Simulation summary

When RbBa2P5O15 [Pc] is calculated with HSE06, the volume is 15.5 Å³ per atom. Measurements on RbBa2P5O15 (Pc) find a volume of 14.94 Å³/atom (173 K, diffraction). When hexagonal La2O3 [P-3m1] is calculated with LAK, the volume is 17.0 Å³ per atom. When La2O3 (Ia-3) is measured, the volume is 18.62 Å³/atom (diffraction). When tetragonal erbium orthovanadate [I41/amd] is calculated with MS2, the volume is 12.9 Å³ per atom. Measurements on it find a volume of 13.17 Å³/atom (diffraction). When KTP-type thallium titanyl phosphate is calculated with revPBE, the volume is 14.8 Å³ per atom. Experimentally, it has a volume of 13.72 Å³/atom (293 K, diffraction). We ran PBEsol on orthorhombic chromium(III) oxychloride [Pmmn] and found that its volume is 16.4 Å³ per atom. We ran HSE06+D3 on cubic cerium mononitride [Fm-3m] and found that its volume is 16.7 Å³ per atom. Measurements on it find a volume of 15.73 Å³/atom (diffraction). When γ-silicon nitride [Fd-3m] is calculated with PBE0, the volume is 8.2 Å³ per atom. In experiments on Si3N4 (P63/m), the volume is 10.42 Å³/atom (diffraction). When tetradymite-type Sb2Te2Se is calculated with OFR2, the volume is 30.5 Å³ per atom. In experiments on it, the volume is 30.32 Å³/atom (302 K, diffraction).